Computed values

PBEsol run on ordered Ga0.5Al0.5N [Pmm2] finished: calculated direct band gap = 2.713 eV
vdW-DF-cx run on YInCl6 (yttrium indium chloride) [C2/c] finished: calculated direct band gap = 3.451 eV
HSE06 run on Cs2PdS2 [Cmc21], -3.6% biaxial strain in the (100) plane, other dimensions held finished: calculated direct band gap = 2.523 eV, mean biaxial stress (tension positive) = -3.060 GPa
PBEsol run on GaAlPSb [P-4m2] finished: calculated direct band gap = 0.313 eV
HSE06 run on NaLuSe2 [R-3m] finished: calculated direct band gap = 3.957 eV
HSE06 run on 2H-AgInO2 finished: calculated direct band gap = 2.549 eV, shear modulus (VRH average) = 34.12 GPa, Young's modulus (Voigt–Reuss–Hill average) = 93.63 GPa, C11 = 180.1 GPa, C12 = 69.85 GPa, C13 = 80.26 GPa; vs observed: AgInO2 (3-layer polytype, R-3m): smallest direct gap 3.0 eV (powder, diffuse reflectance)
r2SCAN run on CdZnTe2 [Pna21], -2.4% uniaxial strain along [001] finished: calculated direct band gap = 1.521 eV
LDA run on C4H12F4O2S2Sn2 [P-1] finished: calculated direct band gap = 4.053 eV
HSEsol run on K2LaReN4 (potassium lanthanum rhenium nitride) [I-4] finished: calculated direct band gap = 2.985 eV
HSE06 run on TiSnO4 [I-4m2] finished: calculated direct band gap = 4.296 eV
HSE12s run on ordered Sr0.5Ca0.5Te2 [P4/nbm] finished: calculated direct band gap = 1.669 eV, median optical excitation energy = 4.233 eV
DD-r2SCANH run on C3H5N3O4 [Cc] finished: calculated direct band gap = 7.440 eV
M06-SX run on Ba3Mg4Zn2Sb6 (barium magnesium zinc antimonide) [P31m], -1.6% uniaxial strain along [11-20] finished: calculated direct band gap = 1.286 eV
HSE06+D3(BJ) run on Ti2SnSSe5 [P3m1] finished: calculated direct band gap = 0.616 eV
r2SCAN run on lithium scandate [R-3m] finished: calculated direct band gap = 4.412 eV
r2SCAN run on AsPSnZn [I212121], +2.4% uniaxial strain along [100] finished: calculated direct band gap = 0.657 eV
LDA run on Rb2HgSnSe4 [I-42m] finished: calculated direct band gap = 1.464 eV
HSE06 run on Ba2HfSnS6 (barium hafnium tin sulfide) [Pmn21] finished: calculated direct band gap = 2.201 eV
SCAN+rVV10 run on C10H8Br2Cl2N2Pt [P-1], at 2 GPa finished: calculated direct band gap = 1.871 eV
HSE06 run on AlGa6P6Sb [R3m] finished: calculated direct band gap = 0.663 eV
HSE06 run on LaAlS3 [R-3c], -3% uniaxial strain along [1-100] (remark: doubtful: the cells may differ in a second way, such as a distortion that only some of them made, so their differences needn't come from the stated change) finished: calculated direct band gap = 2.199 eV
DD-r2SCANH run on Bi2O6Te [Cmce], at 3 GPa finished: calculated direct band gap = 3.307 eV, median optical excitation energy = 8.862 eV
HISS run on C15H15N3O2 [P-1], at 1 GPa finished: calculated direct band gap = 2.267 eV, harmonic mean of the directional hole effective masses = 2.133 mₑ
r2SCANh run on C5H5ClIN [P21/m], -2.25% uniaxial strain along [001] finished: calculated direct band gap = 3.046 eV